First-principles data

We ran PBE on MgSn2F6 (Pnnm) and found that its mean atomic volume is 21.2 Å^3/atom. We ran r2SCAN+rVV10 on Mg2HgSb2 (P3m1) and found that its shear modulus of elasticity is 12 GPa and its tensile modulus is 33 GPa. When m-HfO2 (treated as non-magnetic) is calculated with r2SCAN+U, the calculated E_g is 4.59 eV. When HfO2 (monoclinic, P21/c) is measured, the band gap is 5.7 eV. We ran HSE06 on Hg2TeI2 (Cc) and found that its calculated E_g (direct) is 2.24 eV, its mass per unit volume is 6.31 g/cm^3 and its decomposition energy (negative if stable) is 9 meV per atom. When ScMn2Co3 (R3m) is calculated with r2SCAN, the mean atomic volume is 13.6 Å^3/atom. We ran r2SCAN on KNdRu4As4 (C2/m) and found that its mass per unit volume is 7.65 g/cm^3, its decomposition energy (negative if stable) is 42 meV per atom and its total DOS at the Fermi energy is 0.45 per eV per atom. We ran r2SCAN+D4 on As4O4F12 (C222) and found that its crystal lattice energy is 92.8 kJ mol⁻¹. When Lu2AlB6 (Pmma) is calculated with PBE, the incompressibility is 181 GPa. We ran r2SCAN on Rb2NaRhF6 (Fm-3m) and found that its mass per unit volume is 4.50 g/cm^3 and its cohesive energy (E_coh) is 3.99 eV atom⁻¹. In experiments on it, the density is 4.42 g/cm³ (elpasolite, powder). When Li2La2Ti3O10 (I4/mmm) is calculated with r2SCAN, the shear modulus of elasticity is 80 GPa and the tensile modulus is 199 GPa. We ran r2SCAN on NaNi2FeO6 (P-1) and found that its largest atom-resolved magnetic moment is 3.82 μ_B, its magnetisation μ_0M is 0.00 T and its energetic preference for ferromagnetism over the lowest-lying alternative ordering is -4 meV per magnetic atom. We ran r2SCAN on Cr23C6-type Fe23B6 (Fm-3m) and found that its mass per unit volume is 7.39 g/cm^3, its decomposition energy (negative if stable) is 33 meV per atom, its cohesive energy (E_coh) is 5.10 eV atom⁻¹ and its total DOS at the Fermi energy is 0.51 per eV per atom. In experiments on it, the density is 7.38 g/cm³ (cubic). We ran r2SCAN on Gd2NiSi3 (C2221) and found that its shear modulus of elasticity is 74 GPa and its tensile modulus is 182 GPa. We ran r2SCAN+rVV10 on BePdF6 (P1) and found that its heat of formation is -2.17 eV atom⁻¹. We ran mBJ on Sr2HgSn (Fm-3m) and found that its calculated minimum direct gap minus fundamental gap with the modified Becke–Johnson potential is 0.10 eV. We ran r2SCAN+U on CsTiI3 (C2/m) and found that its mass per unit volume is 4.42 g/cm^3 and its decomposition energy (negative if stable) is -28 meV per atom. We ran r2SCAN on ZnS2O7 (C2) and found that its mass per unit volume is 2.70 g/cm^3, its decomposition energy (negative if stable) is 56 meV per atom and its cohesive energy (E_coh) is 4.11 eV atom⁻¹. When Er11Au3 (P21/m) is calculated with PBEsol, the mass per unit volume is 11.15 g/cm^3 and the total DOS at the Fermi energy is 1.01 per eV per atom. We ran r2SCAN+U on Pb2Fe2O5 (I-4m2) and found that its calculated E_g is 2.65 eV. We ran r2SCAN+rVV10 on Cs4HgBi2 (P21/m) and found that its heat of formation is -0.52 eV atom⁻¹. When CrBS3 (R-3c) is calculated with PBE, the heat of formation is -0.45 eV atom⁻¹. We ran r2SCAN+rVV10 on Rb2SiF6 (Fm-3m) and found that its mean atomic volume is 15.9 Å^3/atom. We ran constrained RPA (on r2SCAN's bands without spin) on KPdF4 (C2/c) (bands: r2scan) and found that its partially screened Coulomb interaction U of the frontier d bands (cRPA) is 4.1 eV, its cRPA Hund's coupling J for the frontier d bands is 0.38 eV, its frontier d-band interaction-to-bandwidth ratio U/W (cRPA) is 1.78 and its ion-to-ion electron-transfer cost over the orbitals' spread due to hopping is 2.71. We ran r2SCAN on Lu5MoBi3 (P63/mcm) and found that its largest atom-resolved magnetic moment is 0.17 μ_B, its magnetisation μ_0M is 0.04 T, its magnitude of the spin polarisation P at the Fermi energy is 0.0 % and its energetic preference for ferromagnetism over the lowest-lying alternative ordering is 1 meV per magnetic atom. When Nd3Ru4Os2P6 (I4/mmm) is calculated with r2SCAN, the mass per unit volume is 9.37 g/cm^3, the decomposition energy (negative if stable) is 57 meV per atom and the total DOS at the Fermi energy is 0.47 per eV per atom. When cubic CsPbF3 (Pm-3m) is calculated with r2SCAN, the mean atomic volume is 22.6 Å^3/atom. When it is measured, the volume is 21.77 Å³/atom (diffraction). We ran r2SCAN on Ag2MgFe2S5 (Cmc21) and found that its heat of formation is -0.66 eV atom⁻¹. We ran r2SCAN+rVV10 on Tl3PbF5 (P4/nmm) and found that its heat of formation is -2.11 eV atom⁻¹. We ran the learned potential PET-MAD, at its own relaxed structure and not DFT's on RbCu2F5 (Pmc21) and found that its volume after relaxation with a machine learning potential is 16.59 Å^3/atom, its formation energy from a machine learning potential at its own optimized geometries is -1.996 eV atom⁻¹ and its energy relative to competing phases from a machine-learning potential at its own optimized geometries is 97 meV per atom. We ran r2SCAN on Y2MnFeO6 (P21/c) and found that its current spin polarization along the optimal direction is 0.0 %, its maximum altermagnetic spin splitting is 0.00 eV, its average altermagnetic (AM) splitting of opposite-spin bands is 0.000 eV and its energy of the lowest non-altermagnetic order relative to the lowest altermagnetic order is -6.6 meV per magnetic atom. When Sb(NH3)Cl7 (P1) is calculated with r2SCAN+D4, the heat of formation is -0.68 eV atom⁻¹. When Li2ReN3 (Cmc21) is calculated with PBE, the mass per unit volume is 5.32 g/cm^3, the decomposition energy (negative if stable) is 38 meV per atom and the cohesive energy (E_coh) is 4.90 eV atom⁻¹.